Computed values

At the DFT (PBEsol) level, tetragonal silicon disulfide (I-42d, #122) (remark: without LO-TO splitting) shows a top zone-centre optical mode of 542 cm-1. Measurements on SiS2 (bulk chain structure of edge-sharing tetrahedra, Ibam) find a highest zone-centre phonon of 630 cm⁻¹ (Raman).
At the EAM (force field) level, hcp copper (remark: without LO-TO splitting) shows a top zone-centre optical mode of 242 cm-1.
At the MACE-MPA-0 (machine-learned potential) level, Hf2CoPd3Si4 (C222) (remark: without LO-TO splitting) shows a top zone-centre optical mode of 492 cm-1.
According to r2SCAN meta-GGA, tungsten carbide (P6_3mc, #186) (remark: without LO-TO splitting) has a top zone-centre optical mode of 711 cm-1.